{"compound": "4H-SiC", "space_group": "P63mc", "system": "at 4 GPa", "expt.": "SiC (4H, P63mc) at ambient pressure: static permittivity = 9.66 (300 K)", "method": "PBEsol", "static dielectric constant κ": 10.5}
{"compound": "hexagonal Li2ZrMoO4 (lithium zirconium molybdenum oxide)", "space_group": "P-6m2", "system": "-1.5% biaxial strain in the (0001) plane", "method": "rVV10", "N(E) within ~0.2 eV of E_F [states/eV per atom]": 0.600}
{"compound": "tetragonal Ti-Ag compound TiAg", "space_group": "P4/nmm", "expt.": "TiAg (P4/mmm): volume = 17.17 Å³/atom (diffraction)", "method": "PBEsol", "volume [A^3/atom]": 16.4}
{"compound": "AgCu2I3", "space_group": "I-4m2", "method": "PBEsol", "calculated E_g [eV]": 1.02}
{"compound": "AlInSb2", "space_group": "P-4m2", "method": "HSE06@PBE", "calculated E_g [eV]": 1.33}
{"compound": "K2SeBr6", "space_group": "Fm-3m", "method": "PBE", "remark": "doubtful", "hole effective mass m_h* harmonically averaged over directions [m_0]": 1.167}
{"compound": "alpha-MoB", "system": "-1% uniaxial strain along [110]", "expt.": "unstrained MoB (I41/amd): volume = 10.23 Å³/atom (diffraction)", "method": "PBEsol", "volume [A^3/atom]": 10.1}
{"compound": "rhombohedral PbSnSbCl", "space_group": "R3m", "system": "+1% biaxial strain in the (0001) plane", "method": "r2SCAN", "volume [A^3/atom]": 31.4}
{"compound": "Fe2PtPdNi4", "space_group": "Pmmm", "system": "-2% biaxial strain in the (001) plane", "method": "PBEsol", "longest Fe bond length in the first coordination shell [Å]": 2.573, "strain perpendicular to the (001) plane [%]": 2.240}
{"compound": "cubic ordered BaZr0.5Ti0.5O3", "space_group": "Fm-3m", "system": "at 10 GPa", "method": "PBE", "remark": "doubtful", "static dielectric constant κ": 66.2}
{"compound": "LuGaO3", "space_group": "P3m1", "system": "-3.6% biaxial strain in the (0001) plane", "method": "PBE", "calculated E_g [eV]": 1.19}
{"compound": "ScCo4Si", "space_group": "P-6m2", "system": "+2.4% biaxial strain in the (0001) plane, other dimensions held", "method": "PBEsol", "magnetization M [μ_B/atom]": 0.70}
{"compound": "monoclinic MnGe3SSe3", "space_group": "Pm", "method": "rev-vdW-DF2", "mass per unit volume [g/cm³]": 5.251, "average distance from each atom to its closest neighbor [Å]": 2.617, "unit-cell parameter a [Å]": 3.969, "cell length b [Å]": 3.894, "c-axis lattice parameter [Å]": 11.09, "∠(a, c) of the conventional cell [degrees]": 91.16}
{"compound": "Al2SeS", "space_group": "R3m", "method": "PBE+D3(BJ)", "C13 [GPa]": 9.44, "C33 [GPa]": 36.23, "C44 [GPa]": 9.00}
{"compound": "tetragonal NbMoO5 (niobium molybdenum oxide)", "space_group": "I4mm", "method": "PBEsol", "N(E) within ~0.2 eV of E_F [states/eV per atom]": 0.278}
{"compound": "monoclinic YScN2 (yttrium scandium nitride)", "space_group": "C2/m", "system": "+1.6% uniaxial strain along [100]", "method": "PBEsol", "volume [A^3/atom]": 12.9}
{"compound": "monoclinic Si8C7Ge", "space_group": "Pm", "system": "+2% biaxial strain in the (100) plane", "method": "PBE+D3", "N(E) within ~0.4 eV of E_F [states/eV per atom]": 0.078}
{"compound": "GeSi3", "space_group": "P-4m2", "method": "GFN1-xTB (tight binding)", "C44 [GPa]": 51.77}
{"compound": "half-Heusler NiScSb", "method": "PET-OMat-S (machine-learned potential)", "volume [A^3/atom]": 18.9}
{"compound": "cubic Fe-Co compound FeCo3", "space_group": "Pm-3m", "method": "PBEsol", "E_form [eV per atom]": 0.03}
{"compound": "orthorhombic Ga4BiAs2Sb", "space_group": "Pmm2", "method": "r2SCAN", "remark": "without LO-TO splitting", "top zone-centre optical mode [cm-1]": 240}
{"compound": "MgZnO2", "space_group": "Amm2", "method": "PBE", "unit-cell parameter a [Å]": 4.296, "cell length b [Å]": 4.297, "c-axis lattice parameter [Å]": 12.88, "mass per unit volume [g/cm³]": 5.098, "average distance from each atom to its closest neighbor [Å]": 2.133}
{"compound": "trigonal ordered AlP0.5As0.5", "space_group": "P3m1", "system": "-1.5% biaxial strain in the (11-20) plane", "method": "GFN1-xTB (tight binding)", "volume [A^3/atom]": 21.1}
{"compound": "NaLi2F3", "space_group": "P2/m", "system": "-0.5% biaxial strain in the (010) plane", "method": "HSE06@PBE", "calculated E_g [eV]": 9.90}